Si, Sb_Si defect, 3.12% Sb doping; r2SCAN; lattice constant a 5.466 Å; mean distance from the doped site to its 4 nearest neighbours 2.569 Å; change in volume per atom 1.478 %
lutetium osmium boride LuOs3B2 (space group #191); r2SCAN; lattice constant a 5.490 Å; lattice constant c 3.012 Å [measured: a = 5.456, c = 3.064 Å (polycrystal, powder XRD)]
Sr-Pd-In compound Sr2Pd2In (space group #2); r2SCAN; lattice constant a 6.056 Å; lattice constant b 6.058 Å; lattice constant c 8.323 Å
Ga3As2Sb (space group #156); r2SCAN; lattice constant a 4.121 Å; lattice constant c 20.21 Å
Sn2Si3 (space group R3m); PBEsol; lattice constant a 4.162 Å; lattice constant c 50.95 Å
molybdenum arsenide Mo5As4 (space group #87); r2SCAN; lattice constant a 9.628 Å; lattice constant c 3.294 Å [measured: a = 9.595, c = 3.284 Å (powder, X-ray diffraction)]
ordered Sc0.6Ga0.4N (space group #12), C_N defect (next to 3 Ga and 3 Sc), substitution level 1/15; PBEsol; lattice constant a 10.34 Å; lattice constant b 3.121 Å; lattice constant c 7.552 Å; mean distance from the doped site to its 6 nearest neighbours 2.197 Å; change in volume per atom 1.102 %
aluminum nitride AlN, Sn_Al defect, substitution level 1/24; r2SCAN; lattice constant a 3.123 Å; lattice constant c 5.034 Å; mean distance from the doped site to its 4 nearest neighbours 2.158 Å; change in volume per atom 2.376 %
ZnMn2S4 (space group Fd-3m); PBE; lattice constant a 9.796 Å; density 4.290 g/cm³; mean distance to the nearest neighbour 2.330 Å; mean distance from Zn to its 4 nearest neighbours 2.327 Å
manganese vanadium oxide Mn2V2O7 (space group #12), Ru_V defect, substitution level 1/6; PBEsol; lattice constant a 6.218 Å; lattice constant b 8.661 Å; lattice constant c 5.029 Å; mean distance from the doped site to its 4 nearest neighbours 1.848 Å; change in volume per atom 0.521 %
LaN3O6 (space group R3m), Hf substituting for La, 1 in 5; PBEsol; lattice constant a 10.18 Å; lattice constant c 4.149 Å; mean distance from the doped site to its 9 nearest neighbours 2.287 Å; change in volume per atom -5.538 %
HfAu2 (space group I4/mmm); PBEsol; lattice constant a 3.519 Å; lattice constant c 8.653 Å [measured: a = 3.52 Å (MoSi2 type)]
Fe-Ga compound FeGa3 (space group #136), Cu_Fe defect, 12.5% Cu doping; PBE; lattice constant a 6.310 Å; lattice constant c 6.573 Å; mean distance from the doped site to its 9 nearest neighbours 2.548 Å; change in volume per atom 0.801 %
BAl3N4 (space group #215), Hg_B defect, substitution level 1/4; LDA; lattice constant a 4.250 Å; mean distance from the doped site to its 4 nearest neighbours 2.210 Å; change in volume per atom 5.962 %
YPbPSe (space group P4/mmm); PBE; lattice constant a 4.185 Å; lattice constant c 5.962 Å
CuAlGe2P4 (space group #82); PBE; lattice constant a 5.450 Å; lattice constant c 10.81 Å
titanium nickel silicide TiNiSi2, (001) slab, approximately 10 Å thick, indexed in the unit cell of the ordered structure; PBEsol; lattice constant a 3.842 Å; lattice constant b 5.595 Å; mean distance to the nearest neighbour 2.351 Å; height between the outermost atoms 7.790 Å
molybdenum silicide MoSi2, (100) slab, film thickness ~8 Å; PBEsol; lattice constant a 3.192 Å; lattice constant b 7.824 Å; mean distance to the nearest neighbour 2.545 Å; height between the outermost atoms 6.247 Å
hexagonal WC, F_C defect, substitution level 1/18; r2SCAN; lattice constant a 2.918 Å; lattice constant c 2.847 Å; mean distance from the doped site to its 6 nearest neighbours 2.288 Å; change in volume per atom 0.817 %
Ag-Cu-In compound AgCuIn4 (space group #97); r2SCAN; lattice constant a 6.834 Å; lattice constant c 5.380 Å
GaBP2 (space group #156); PBEsol; lattice constant a 3.488 Å; lattice constant c 5.911 Å
C (space group #69); r2SCAN+rVV10; lattice constant a 2.455 Å; lattice constant b 4.252 Å; lattice constant c 6.748 Å; density 2.265 g/cm³; mean distance to the nearest neighbour 1.417 Å; mean spacing of the layers 3.374 Å [measured: a = 2.456, b = 4.254, c = 6.696 Å (diffraction, on the paper's own axes); C (phase not stated): density 3.51 g/cm³]
SnGe3 (space group P3m1), P substituting for Ge (next to 1 Ge and 3 Sn), 1 in 27; PBEsol; lattice constant a 4.157 Å; lattice constant c 6.845 Å; mean distance from the doped site to its 4 nearest neighbours 2.535 Å; change in volume per atom -0.240 %
Cd2Sn2GeO8 (space group P-1), V substituting for Sn, 1 in 4; r2SCAN; lattice constant a 3.098 Å; lattice constant b 7.226 Å; lattice constant c 8.162 Å; mean distance from the doped site to its 6 nearest neighbours 1.971 Å; change in volume per atom -2.533 %